Calculated properties

Q: What does GW (G₀W₀@PBE) give for monoclinic HfPtS₄ (space group P2/m, #10)?
A: The calculated lowest direct bandgap is 1.534 eV.

Task: estimate the HSE06@PBE result for CsCl-type RbI.
Answer: calculated energy band gap 4.21 eV
Experiment gives RbI (rocksalt, Fm-3m) a band gap of 6.0 eV (80 K, direct, Γ15(3/2)-Γ1 interband threshold, optical absorption).

Task: estimate the HSE06 result for wurtzite InAs (space group P6₃mc, #186).
Answer: calculated lowest direct bandgap 0.235 eV
As measured, InAs (wurtzite, P63mc) has a band gap of 0.48 eV (nanostructure, 10 K, polarized photocurrent spectroscopy).

Q: What does r2SCAN give for orthorhombic SiTeO₄ (space group Cmmm, #65)?
A: The hole conductivity effective mass (directional harmonic mean) is 0.516 m₀.

Q: What does LDA give for trigonal ordered Zr₀.₅Ti₀.₅S₂ (space group P3̄m1, #164) (+1.2% biaxial strain in the (0001) plane)?
A: The E(ε) − E(0) is 2.972 meV per atom and the mean in-plane stress (negative in compression) is 2.069 GPa.

Q: What does PBEsol give for Sr2NbTiO6 (space group P4/mmm)?
A: The electronic density of states near the Fermi level (within about 0.2 eV) is 0.199 states/eV per atom.

Task: estimate the r2SCAN result for monoclinic Sr₂Hg₃Mn₇O₁₄ (space group C2/m, #12).
Answer: net spin moment 1.04 μ_B/atom

Q: What does PET-OMat-S (machine-learned potential) give for monoclinic VW₃Ge₂Si₆ (space group Cm, #8) (-1% biaxial strain in the (100) plane)?
A: The E(ε) − E(0) is 3.622 meV per atom and the mean in-plane stress (negative in compression) is -4.276 GPa.

Q: What does MEAM (force field) give for tetragonal Mn₂CoFe (space group P4/mmm, #123)?
A: The cell volume per atom is 11.7 Å³ per atom.

Task: estimate the PBEsol result for monoclinic BiSbSe₃ (space group C2, #5).
Answer: calculated energy band gap 0.38 eV

Task: estimate the PBEsol result for rock-salt PbSe (space group Fm3̄m, #225).
Answer: Voigt–Reuss–Hill shear modulus 30.40 GPa, Hill Young's modulus EH 76.76 GPa, elastic stiffness c11 138.6 GPa, elastic stiffness c12 11.55 GPa and elastic stiffness c44 17.64 GPa
Experimentally, it has a shear modulus of 26.2 GPa (isotropic average of measured elastic constants), a Young's modulus of 65.2 GPa (rock salt, ultrasonic sound velocity), a C11 of 117.8 GPa (cubic, single crystal, 298 K), a C12 of 19.3 GPa (300 K) and a C44 of 15.53 GPa (cubic, single crystal, 298 K).

Task: estimate the PBEsol result for rhombohedral BaFe₂HfO₆ (space group R32, #155).
Answer: cell volume per atom 11.1 Å³ per atom

Q: What does PET-MAD-S 1.6+D3(BJ) (machine-learned potential) give for trigonal GaBNP (space group P3m1, #156)?
A: The elastic stiffness c44 is 76.39 GPa, the ν (Hill average) is 0.220, the Vickers hardness (empirical model) is 17.09 GPa, the longitudinal wave velocity of the polycrystalline aggregate is 8.390 km/s, the polycrystalline transverse sound velocity is 5.029 km/s and the elastic-constant Debye temperature TD is 730.8 K.

Task: estimate the LDA result for hexagonal Zr₆FeTe₂ (space group P6̄2m, #189).
Answer: formation energy -0.63 eV/atom

Task: estimate the PBE result for orthorhombic HfTiGe₂Si₂ (space group F222, #22) (+0.8% biaxial strain in the (010) plane).
Answer: lattice parameter a 5.087 angstrom, unit cell dimension b 8.631 angstrom, c-axis length 8.983 angstrom, mass density 7.204 g cm⁻³, average nearest-neighbor distance ⟨dNN⟩ 2.669 angstrom and smallest first-neighbour distance of titanium 2.689 angstrom

Q: What does PBE give for orthorhombic ordered Sn₀.₂₅Si₀.₇₅O₂ (space group Immm, #71) (-3% biaxial strain in the (001) plane)?
A: The cell volume per atom is 8.7 Å³ per atom.